At the DFT-HSE06 level, Pd3Si (space group Pnma) shows a formation energy of -0.74 eV atom⁻¹. Experiment gives it a formation enthalpy of -253 kJ/mol (298 K). According to DFT-r2SCAN, Co2Na7O6 (space group C2/c) has a formation energy of -1.44 eV atom⁻¹. According to rev-vdW-DF2, tetragonal zircon BiVO4 (space group I41/amd) has a calculated Eg^dir of 2.61 eV. According to OFR2, zincblende magnesium sulfide has a lattice constant a of 5.625 Å. In experiments on it, a = 5.62 Å (zincblende). At the optB86b-vdW level, RbC8 (rubidium graphite) (space group Fddd) shows a longitudinal sound velocity of 8.81 km s⁻¹, a transverse sound velocity of 5.28 km s⁻¹ and a ΘD of 350 K. Experiment gives it a Debye temperature of 361.9 K (calorimetric, low-temperature calorimetry). At the r2SCAN0 level, spinel ZnGa2O4 (space group Fd-3m) shows a lattice constant a of 8.270 Å. In experiments on it, a = 8.334 Å (cubic normal spinel). At the OFR2 level, SbSeI (antimony selenoiodide) (space group Pnma) shows an average volume per atom of 31.6 A^3/atom. Experimentally, it has a volume of 31.15 Å³/atom (diffraction). At the DFT-r2SCAN level, LaNiO2 (space group P4/mmm) shows a spin magnetic moment of Ni of 0.97 μB. At the AM05 level, Cs2CuCl4 (cesium tetrachlorocuprate) (space group Pnma) shows a calculated band gap of 0.45 eV. According to rev-vdW-DF2, AgHf (space group P4/nmm) has a formation energy of -0.14 eV atom⁻¹. At the revPBE+D3 level, CrLiGe2O6 (space group P21/c) shows a spin magnetic moment of Cr of 2.31 μB. When it is measured, the ordered moment is 2.33 μB (for Cr). According to rev-vdW-DF2, rocksalt potassium fluoride has an elastic constant C33 of 73.6 GPa, an elastic constant C44 of 13.0 GPa and an elastic constant C66 of 13.0 GPa. In experiments on KF (Fm-3m), the C44 is 12.73 GPa (single crystal, 200 K). At the B3LYP level, chalcopyrite manganese germanium diarsenide shows an average volume per atom of 24.9 A^3/atom. At the r2SCAN0 level, indium monotelluride-II shows a νTO(Γ) of 80.0 1/cm. According to BEEF-vdW, 3C-silicon carbide (space group F-43m) has an elastic constant C33 of 388 GPa, an elastic constant C44 of 245 GPa and an elastic constant C66 of 245 GPa. In experiments on SiC (F-43m), the C44 is 256 GPa (cubic). At the r2SCANh level, CaGa2O4 (calcium gallate) (space group Pna21) shows a calculated Eg^dir of 4.69 eV. According to DFT-PBEsol, Bi2Cs3I6Cl3 (space group P-3m1) has a calculated band gap of 1.89 eV. Experiment gives it an optical gap of 2.07 eV. At the DFT-r2SCAN level, C15 TaCo2 (space group Fd-3m) shows an average volume per atom of 12.8 A^3/atom. In experiments on it, the volume is 12.59 Å³/atom (diffraction). At the vdW-DF2 level, CuLa3O2S3 (space group Pnma) shows a calculated band gap of 1.17 eV. At the vdW-DF-cx level, Zn2MoO7Te (space group P21) shows a lattice constant a of 5.166 Å, a lattice parameter b of 8.373 Å, a unit cell dimension c of 7.222 Å and a unit-cell angle β of 99.27 °. At the DFT-r2SCAN level, stannite Cu2ZnGeSe4 (space group I-42m) shows a formation energy of -0.43 eV atom⁻¹. At the vdW-DF3-opt2 level, perovskite OsNaO3 shows a spin magnetic moment of Os of 0.68 μB. When OsNaO3 (Pnma) is measured, the ordered moment is 1 μB (for Os, by neutrons and x-rays). According to LAK, rutile CrO2 (space group P42/mnm) has a longitudinal sound velocity of 9.06 km s⁻¹, a transverse sound velocity of 4.89 km s⁻¹ and a ΘD of 746 K. According to PBE0, InGdBa2Se5 (space group Cmc21) (structure relaxed with r2SCAN+rVV10) has a calculated Eg^dir of 2.67 eV. In experiments on it, the band gap is 2.24 eV (diffuse reflectance).